Calculated properties

We ran r2SCAN+rVV10 on orthorhombic HfTiGe$_{2}$ [#65] (remark: doubtful: it includes the strain energy of another functional's geometry) and found that its formation enthalpy is -0.50 eV/atom. As measured, TiZrO4 (alloy, Pbcn) has a formation enthalpy of -2024 kJ/mol (298 K, oxide-melt solution calorimetry). When rhombohedral TiZrO$_{4}$ [#166] is calculated with DFT-PBEsol, the formation enthalpy is -3.19 eV/atom. When monoclinic InAlN$_{2}$ [#8] is calculated with LAK (remark: doubtful: it includes the strain energy of another functional's geometry), the formation enthalpy is -0.80 eV/atom. We ran PET-MAD-S 1.6 (machine-learned potential) on Ga2TeSe [P42/mcm] and found that its formation enthalpy is -0.35 eV/atom. We ran DFT-r2SCAN on orthorhombic Mg$_{3}$CdSe$_{2}$Te$_{2}$ [#47] and found that its formation enthalpy is -0.98 eV/atom. We ran DFT-PBE on BaBiO3 [Pm-3m] (started as R32) and found that its formation enthalpy is -1.75 eV/atom. When MoWS2Se2 [P-6m2] is calculated with DFT-PBE (remark: doubtful: it includes the strain energy of another functional's geometry), the formation enthalpy is -0.73 eV/atom. We ran PET-MAD-S 1.6 (machine-learned potential) on monoclinic BiSbSe$_{3}$ [#8] (remark: doubtful: it includes the strain energy of another functional's geometry) and found that its formation enthalpy is -0.28 eV/atom. We ran SCAN on tetragonal MgCdZn$_{2}$Te$_{4}$ [#115] (remark: doubtful: it includes the strain energy of another functional's geometry) and found that its formation enthalpy is -0.59 eV/atom. When orthorhombic MnCoPt$_{6}$ [#25] is calculated with MACE-MPA-0 (machine-learned potential), the formation enthalpy is -0.14 eV/atom. When orthorhombic MnFePdNi$_{5}$ [#38] is calculated with MACE-MPA-0 (machine-learned potential), the formation enthalpy is -0.10 eV/atom. When monoclinic Al$_{2}$Ga$_{2}$PAs$_{3}$ [#6] is calculated with PET-OMat-S (machine-learned potential), the formation enthalpy is -0.43 eV/atom. When cubic LaCaAlTiO$_{6}$ [#216] is calculated with DFT-PBEsol, the formation enthalpy is -3.34 eV/atom. We ran MACE-MPA-0 (machine-learned potential) on CsAu3S2 [P-3m1] and found that its formation enthalpy is -0.51 eV/atom. When monoclinic Zr$_{3}$TiGaAl$_{3}$ [#6] is calculated with PW91 (remark: doubtful: it includes the strain energy of another functional's geometry), the formation enthalpy is -0.44 eV/atom. We ran DFT-r2SCAN on tetragonal SrPd$_{2}$As$_{2}$ [#139] and found that its formation enthalpy is -0.85 eV/atom.